* Ir₆Ge₂Si (#174): MACE-MPA-0 (machine-learned potential) ΔHf -0.08 eV per atom
* Ag2O3 (Fdd2), -3% biaxial strain in the (100) plane: r2SCAN meta-GGA atomic volume 12.0 Å^3/atom; vs expt.: unstrained Ag2O3 (Fdd2): volume = 12.36 Å³/atom (diffraction)
* Al2NP (P3m1): rSCAN (remark: doubtful: the gap is so narrow that the bands may be inverted) me* 0.23 m₀
* HgSnAs₂ (#122): PBE0 atomic volume 28.4 Å^3/atom
* ordered Mg₀.₈Zn₀.₂O (#166), under 6 GPa: rigid-ion Morse (force field) atomic volume 9.1 Å^3/atom
* ordered Zn₀.₂₅Hg₀.₇₅Te (#160): BEEF-vdW (remark: without LO-TO splitting) maximum zone-center phonon frequency (no LO-TO splitting) 160 1/cm
* ZrTiMo2N4 (Pmmm): HSEsol theoretical bandgap energy 0.00 eV
* InAl₂GaBAs₅ (#8), +1% (001) biaxial strain: revPBE0 theoretical lowest direct bandgap 2.099 eV
* Y₄Te₃SeS₃ (#5): DFT-LDA atomic volume 26.3 Å^3/atom
* BaO (barium oxide) (#186): HSE06+BSE refractive index n at 589 nm with electron-hole interaction 2.074; vs expt.: BaO (rock-salt, Fm-3m): refractive index = 1.98 (at 589 nm)
* Mg₂Zn₃CdSe₂Te₄ (#5): r2SCAN meta-GGA wavenumber of the lowest-lying optical phonon at the Brillouin zone centre (negative if imaginary) 43.31 1/cm, average high-frequency dielectric constant 6.417, direction-averaged n(0) 2.533
* Y₆P₃TeSe₂ (#12): DFT (PBEsol) elastic Debye temperature θD 361.5 K